Calculated properties

Compound, Space group, Functional, Result, expt.
Sr2ScP2, Ibam, r2SCAN+rVV10, Sr 4d projected DOS at the Fermi level (states/eV per Sr atom) 0.27; Sc 3d projected DOS at the Fermi level (states/eV per Sc atom) 0.70; P 3p projected DOS at the Fermi level (states/eV per P atom) 0.026, -
Rb2Li2SnO4, C2/m, DFT (r2SCAN), ⟨V_Bader⟩(Rb) 21.9 Å³; ⟨V_Bader⟩(Li) 2.8 Å³; ⟨V_Bader⟩(Sn) 10.7 Å³; ⟨V_Bader⟩(O) 15.6 Å³, -
V3C2As, P63/mmc, DFT (r2SCAN), real permittivity ε′ at 633 nm -8.2; imaginary permittivity ε″ at 633 nm 17, -
Pd5Zn2In, Pbam, DFT (r2SCAN), minimum palladium–zinc bond distance d_min 2.61 Å; minimum palladium–indium bond distance d_min 2.66 Å, -
YbRh2Si2, I4/mmm, DFT (r2SCAN), bulk elastic modulus 147 GPa, bulk modulus = 189 GPa (300 K)
RbNp3O9, P1, r2SCAN+U, energy above hull (E_hull) 35 meV atom⁻¹; density 6.74 g/cm3, -
Hf3TiSe8, R-3m, r2SCAN+rVV10, ΔH_f -1.5 eV/atom, -
Zr4Co3Ge, Pm, DFT (r2SCAN), volume per atom 17 Å³ per atom, -